Calculated properties

AlCo2LiO4 (C2/m) | GGA-PBEsol | net magnetic moment μ 0.8 Bohr magnetons per atom
NbTaLiNaO6 (C2), (100) biaxial strain, ε = -1% | SevenNet-l3i5 (machine-learned potential) | atomic volume 13 A^3/atom
Fe4HfSi2 (P42/mnm) | GGA-PBE | atomic volume 13 A^3/atom
θ-CuGa2 | PW91 | density of states within about 0.2 eV of the Fermi energy 0.357 states/eV per atom | average Fermi velocity 10.29 10⁵ m/s
orthorhombic magnesium silicon nitride, (010) biaxial strain, ε = -1.2% | PBE0@PBE | calculated minimum direct band gap 6.700 eV [experiment: MgSiN2 (Pna21): smallest direct gap = 6.35 eV (film, optical transmittance)]
CdSnO2 (P4/nmm), using the SnGeO2 cell parameters | rev-vdW-DF2 (remark: doubtful) | density of states within about 0.2 eV of the Fermi energy 0.138 states/eV per atom
Cd3ZnSe4 (P-43m) | WC | atomic volume 27 A^3/atom
CuS (copper(II) sulfide) (P42/mmc), under uniaxial strain of -1.5% in the [110] direction | GGA-PBEsol | density of states within about 0.2 eV of the Fermi energy 0.376 states/eV per atom | average Fermi velocity 6.489 10⁵ m/s | strain energy 0.031 meV per atom | σ (uniaxial, tension positive) -0.043 GPa
wurtzite GeC (P63mc) | GFN1-xTB (tight binding) | calculated minimum direct band gap 2.982 eV
K2SnCl6 (Fm-3m) | SCAN (remark: doubtful: it includes the strain energy of another functional's geometry) | heat of formation -1.7 eV per atom [experiment: formation enthalpy = -1518 kJ/mol (single crystal, 298 K)]
Zn2PBr (R3m) | PBE+D3(BJ) (remark: without LO-TO splitting) | highest phonon wavenumber at q = 0 (without LO–TO splitting) 355 cm^-1
Chevrel phase CaMo6S8, under uniaxial strain of +0.8% in the [0001] direction | PET-OMat-S (machine-learned potential) | atomic volume 19 A^3/atom
Na3LiS4 (P-3m1), -2.4% biaxial strain in the (0001) plane | LDA | (0001) out-of-plane strain 0.873 %
ZnGeN2 (zinc germanium nitride) (P-6m2) | rev-vdW-DF2 | calculated band gap 0.0 eV [experiment: ZnGeN2 (Pna21): band gap = 3.4 eV (photoluminescence)]
Zn3MgS4 (Pmm2) | GGA-PBE | average electron effective mass 0.19 mₑ
In3PSb2 (I4/mmm), at 1 GPa | r²SCAN | (V − V0)/V0 -1.636 %
Ga2PBr (R3m) | r²SCAN (remark: doubtful: it includes the strain energy of another functional's geometry) | heat of formation -0.3 eV per atom
RbCsCl2 (R-3m) | HSE06@PBE | calculated minimum direct band gap 6.089 eV
SnSi5C6 (R3), (0001) biaxial strain, ε = -1.6% | GFN1-xTB (tight binding) | average electron effective mass 0.61 mₑ
B20 PtAl (P213) | r²SCAN | heat of formation -1.1 eV per atom [experiment: formation enthalpy = -47.95 kcal/mol (298 K)]
Nb2Zr2SrBa3O12 (I4mm), under uniaxial strain of -0.5% in the [001] direction | GGA-PBEsol | lattice parameter along the a axis 5.824 Å | cell length c 16.38 Å | mass per unit volume 6.335 g/cm^3 | ⟨dNN⟩ 2.206 Å | shortest Ba nearest-neighbour distance 2.880 Å | maximum distance from Ba to its first-shell neighbors 2.967 Å
Ta3WO8 (Cmmm), biaxially strained by +3% in the (001) plane, cell otherwise fixed | GGA-PBE | ⟨dNN⟩ 2.077 Å | shortest Ta nearest-neighbour distance 2.087 Å | maximum distance from Ta to its first-shell neighbors 2.124 Å
NiPt2TiSi4 (Pm), under uniaxial strain of +2.25% in the [010] direction | MACE-MPA-0 (machine-learned potential) | atomic volume 15 A^3/atom
Sc2BeP2S (P-6m2) | SCAN | calculated band gap 0.8 eV
Ga3AlP2As2 (Cm), +1.5% uniaxial strain along [001], other dimensions held | GGA-PBEsol | calculated band gap 0.8 eV
Sn2Cu5Ag (Pm), (100) biaxial strain, ε = +1% | GGA-PBEsol | calculated band gap 0.0 eV
ScAl2N3 (P3m1), +2% biaxial strain in the (0001) plane | revTPSS | strain energy 10.05 meV per atom | avg. in-plane stress (+ = tension) 6.917 GPa
MgCl2 (magnesium chloride), sheet | LDA | heat of formation -2.2 eV per atom
WTaC2 (P4/mmm), (001) biaxial strain, ε = +1.2% | r²SCAN | atomic volume 11 A^3/atom
CsCl-type RuZr, (001) biaxial strain, ε = +2.4% | r²SCAN | atomic volume 18 A^3/atom [experiment: unstrained RuZr (Pm-3m): volume = 17.21 Å³/atom (diffraction)]
Pd2PSb2Cl (P21) | r²SCAN | mass per unit volume 6.970 g/cm^3 | ⟨dNN⟩ 2.527 Å | lattice parameter along the a axis 6.324 Å | unit-cell parameter b 6.263 Å | cell length c 6.341 Å | cell angle beta (conventional cell) 97.28 °
NaInO2 (sodium indate) (R-3m), under uniaxial strain of -1% in the [11-20] direction | GGA-PBEsol | atomic volume 12 A^3/atom